PBEsol+U gives FeAsO$_4$ (space group Pmn2$_1$, orthorhombic) (remark: not the ground state) a largest single-site spin moment (m$_{max}$) of 4.170 μB. When FeAsO4 (P21/c) is measured, the ordered moment is 4.01 μB (for Fe, 4.2 K, time-of-flight neutron powder diffraction).